Calculated properties

Crystal	Symmetry	Case	Functional	Remark	Result	observed
columbite-type cadmium metaniobate	-	-	HSE	-	enthalpy of formation -2.40 eV atom⁻¹	-
monoclinic VBiPbO5	C2/m, #12	(310) surface plane	r²SCAN	-	specific surface energy 0.43 J m⁻²	-
tetragonal Al4CoFe	P4/mmm, #123	-	r²SCAN	-	net magnetization 0.00 μB per atom	-
tetragonal InPd2Sm2	P4/mbm, #127	(110) surface plane	r²SCAN	-	specific surface energy 1.23 J m⁻²	-
orthorhombic perovskite calcium ruthenium trioxide	-	-	r²SCAN	-	enthalpy of formation -2.08 eV atom⁻¹	-
trigonal ScY2N3	P-3m1, #164	-	AMSET without the carriers' screening of phonons (r2SCAN's bands fitted to HSE06's, with spin-orbit coupling)	-	μp at 600 K from AMSET 26 cm² V⁻¹ s⁻¹; p-type PF_max (AMSET, 600 K) 14.9 μW/(cm K²); AMSET thermopower at 600 K for 10¹⁹ cm⁻³ hole doping 348 μV/K; ZT_max (p-type, T = 600 K, κph assumed) 0.49; second-best-axis μp at 600 K computed with AMSET 25 cm² V⁻¹ s⁻¹; hole POP scattering rate at 600 K (undoped crystal) 123.9 per ps	-
tetragonal GaCu2BS4	I-4, #82	-	r2SCAN+rVV10	-	r2SCAN-BTE κl ∥ a at 300 K 7.53 W/m-K; b-axis lattice thermal conductivity at 300 K from the Boltzmann transport equation with r2SCAN 7.53 W/m-K; lattice thermal conductivity along the c axis at 300 K (BTE, r2SCAN) 7.92 W/m-K; Λ50 at 300 K (phonon BTE, r2SCAN) 130.2 nm; average lattice thermal conductivity κL at 300 K without isotope scattering (Boltzmann transport equation, r2SCAN) 7.74 W/m-K; four-phonon (4ph) share of scattering among the phonons responsible for heat transport at 300 K from the Peierls–Boltzmann equation in r2SCAN 9.0 %	-
rhombohedral BiGeTe3	R-3, #148	-	r2SCAN+D4	-	B0 21 GPa	-
phenakite-type lithium molybdate	-	-	r²SCAN	-	volume 13.4 Å^3/atom	volume = 13.49 Å³/atom (150 K, diffraction)
CaCdZn2Se4	I-42m	-	r2SCAN+rVV10	-	calculated minimum direct band gap 1.86 eV	-
LiNiO2	C2/m	-	r2SCAN+U	the magnetic order is undecided	maximum on-site magnetic moment 0.94 Bohr magnetons; saturation magnetization 0.00 T; magnitude of the spin polarisation of the Fermi-level density of states 0.00 %; energy of the lowest non-ferromagnetic order relative to the ferromagnetic state -4 meV per magnetic atom	-
orthorhombic CrGaSe3	Pnma, #62	gap: own, wavelength: 365, period: 100, width: 30, height: 150	Meep, on r2SCAN with the gap of VASP's r2SCAN+rVV10	-	wire-grid polarisation extinction ratio for 365 nm light 18.3 dB; transmission of the wire grid at 365 nm 71 %	-
orthorhombic zinc tantalate (ZnTa2O6)	Imm2, #44	-	r2SCAN+rVV10	-	mass density 8.08 g/cm^3; E_compound − E_competing phases 56 meV per atom; energy of cohesion 6.72 eV atom⁻¹	-
Ta3V2B6	Cmmm	-	r²SCAN	-	B0 298 GPa	-
orthorhombic SnZnCu2Se2S2	Fmm2, #42	-	r2SCAN, harmonic	-	square root of the one-axis MSD of tin atoms at 298 K calculated with the r²SCAN functional 0.0968 Å	-
cubic Sc2N	Fd-3m, #227	spin-orbit: if heavy	r²SCAN	-	logarithmic average phonon frequency ω_log in r2SCAN, including any spin-orbit correction 32.1 meV; clean-limit London penetration depth (r2SCAN, with any spin-orbit correction) 76 nm; ξ_clean (r²SCAN, incl. spin-orbit coupling correction, if any) 1155 nm; λ⟨ω²⟩ (r2SCAN, with any SOC correction) 493 meV²	-
orthorhombic Rb3YB2O6	Pnnm, #58	-	r2SCAN+rVV10	-	net magnetization 0.00 μB per atom	-
monoclinic LuYO4	Cm, #8	temperature: 300	HSE	-	maximum directional lattice thermal conductivity κ_lat at T = 300 K (BTE with HSE06 force constants) 16.34 W/m-K; mean phonon thermal conductivity κph at 300 K for isotopically pure material (Boltzmann transport, HSE06) 14.60 W/m-K; fractional four-phonon scattering rate Γ4/Γ_tot of heat-carrying phonons at 300 K from the HSE06 Boltzmann transport equation (BTE) 2.9 %; thermal-conductivity-weighted median phonon mean free path at 300 K from HSE06 BTE calculations 53.5 nm; aa component of the lattice thermal conductivity tensor at 300 K (phonon Boltzmann equation, DFT-HSE06) 16.32 W/m-K; lattice contribution to the thermal conductivity along b at 300 K (Boltzmann transport, HSE06 hybrid functional) 15.76 W/m-K	-
cubic silver sulfate (Ag2SO4)	Fd-3m, #227	-	DD-r2SCANH with spin-orbit coupling	-	calculated bandgap 4.01 eV	Ag2SO4 (orthorhombic, Fddd): band gap = 3.86 eV (powder, 300 K, UV-vis-NIR diffuse reflectance)
cubic SnZnTi6	Pm-3, #200	-	r²SCAN	-	shear modulus 62 GPa; Young modulus 157 GPa	-
hexagonal Sr3SbBO3	P63/mmc, #194	-	strained cells' levels (r2SCAN, without spin-orbit coupling)	-	deformation potential constant for holes 3.0 eV	-
schafarzikite-type MgSb2O4	-	-	r²SCAN	-	r2SCAN-BTE κl ∥ a at 300 K 3.63 W/m-K; b-axis lattice thermal conductivity at 300 K from the Boltzmann transport equation with r2SCAN 3.63 W/m-K; lattice thermal conductivity along the c axis at 300 K (BTE, r2SCAN) 6.28 W/m-K; Λ50 at 300 K (phonon BTE, r2SCAN) 28.1 nm; average lattice thermal conductivity κL at 300 K without isotope scattering (Boltzmann transport equation, r2SCAN) 4.58 W/m-K; four-phonon (4ph) share of scattering among the phonons responsible for heat transport at 300 K from the Peierls–Boltzmann equation in r2SCAN 16.0 %	-
cubic Zr3ScO	Pm-3m, #221	-	r2SCAN, with independent particles	-	optical constant k of the film at 193 nm 1.68; refractive index n of the film at 193 nm 0.97; film thickness required to reach an optical density of 3 at 193 nm 67 nm	-
tetragonal W8Ti	I4/mmm, #139	-	Meep, on r2SCAN	-	contrast of the reticle's dense line/space pattern 90.1 %; reticle-induced offset in best focus between two pitches 11.2 nm	-